optB86b-vdW predicts that ordered In0.5Ga0.5S (I4/mcm, tetragonal) has a V/N of 23.0 A^3/atom. Experiment gives SnWO4 (Pnna) a volume of 13.65 Å³/atom (diffraction). DFT-r2SCAN predicts that SnWO4 (Cc, monoclinic) has a V/N of 13.8 A^3/atom. Experimentally, Rb2PdC2 (P-3m1) has a volume of 26.30 Å³/atom (diffraction). r²SCAN+rVV10 gives Rb2PdC2 (P-31m, trigonal) a V/N of 25.9 A^3/atom. r²SCAN+rVV10 predicts that ordered Mg0.5Hg0.5Se (P-4m2, tetragonal) has a V/N of 27.4 A^3/atom. As measured, LiZnPS4 (I-4) has a volume of 20.96 Å³/atom (diffraction). optB86b-vdW predicts that LiZnPS4 (I-4, tetragonal) has a V/N of 21.0 A^3/atom. DFT-r2SCAN predicts that Co2TcO6 (P-31m) has a V/N of 9.0 A^3/atom. DFT-r2SCAN gives Ag5Te2Br (P4/ncc, tetragonal) a V/N of 24.0 A^3/atom. DFT (LDA) predicts that ScRu2In (Fm-3m, cubic) has a V/N of 15.6 A^3/atom. DFT-r2SCAN predicts that RbPt2B2 (C2/m, monoclinic) has a V/N of 21.2 A^3/atom. As measured, ZnSnF6 (R-3) has a volume of 13.55 Å³/atom (diffraction). DFT-r2SCAN gives ZnSnF6 (R-3, rhombohedral) a V/N of 13.3 A^3/atom. r²SCAN+D4 gives BiTeBr (P3m1) a V/N of 35.6 A^3/atom. DFT-r2SCAN gives Ta2WOs (P4/mmm) a V/N of 16.3 A^3/atom. Measurements on BaCO3 (Pnma) find a volume of 15.23 Å³/atom (diffraction). DFT-r2SCAN predicts that monoclinic BaCO3 (P21/m) has a V/N of 15.7 A^3/atom. In experiments on HgIn2S4 (Fd-3m), the volume is 22.57 Å³/atom (diffraction). DFT-HSE06 gives HgIn2S4 (Fd-3m) a V/N of 23.3 A^3/atom. DFT-r2SCAN predicts that monoclinic double perovskite Sr2ScNbO6 has a V/N of 13.1 A^3/atom. DFT-r2SCAN gives VCuP (Pnma, orthorhombic) a V/N of 12.8 A^3/atom. DFT-r2SCAN gives RbBr3 (Pnnm) a V/N of 38.5 A^3/atom. DFT-r2SCAN predicts that LiTi6Nb3O20 (Cmm2, orthorhombic) has a V/N of 10.8 A^3/atom. r²SCAN+rVV10 predicts that NaGaI4 (Pc, monoclinic) has a V/N of 41.1 A^3/atom. DFT (LDA) predicts that YCuOSe (R-3m, rhombohedral) has a V/N of 15.7 A^3/atom. r²SCAN+rVV10 gives Sr3In4Pb (Cmcm) a V/N of 31.0 A^3/atom. DFT-r2SCAN gives Ca3Co(CN)3 (R-3c, rhombohedral) a V/N of 15.3 A^3/atom. r²SCAN+rVV10 gives KSrRhH6 (F-43m, cubic) a V/N of 12.6 A^3/atom. DFT-r2SCAN gives YSe2 (P4/nmm) a V/N of 22.9 A^3/atom. r²SCAN+rVV10 gives Cs4CdGe3Cl12 (R3m, rhombohedral) a V/N of 29.6 A^3/atom. r²SCAN+rVV10 predicts that TlLuS2 (P-3m1) has a V/N of 24.9 A^3/atom. DFT-r2SCAN gives Co2Be3 (R-3m, rhombohedral) a V/N of 8.6 A^3/atom. DFT-r2SCAN predicts that Hg3ZnSe2Cl4 (Cmc21, orthorhombic) has a V/N of 28.1 A^3/atom. DFT-r2SCAN gives CsZnInF6 (Imma, orthorhombic) a V/N of 17.2 A^3/atom. DFT-r2SCAN predicts that AgTaS2 (P63/mmc, hexagonal) has a V/N of 18.9 A^3/atom. DFT-r2SCAN gives IrPS (Pmn21, orthorhombic) a V/N of 15.6 A^3/atom. Measurements on Yb2CdSb2 (Cmc21) find a volume of 28.87 Å³/atom (120 K, diffraction). r²SCAN+rVV10 predicts that Yb2CdSb2 (Cmc21, orthorhombic) has a V/N of 27.7 A^3/atom.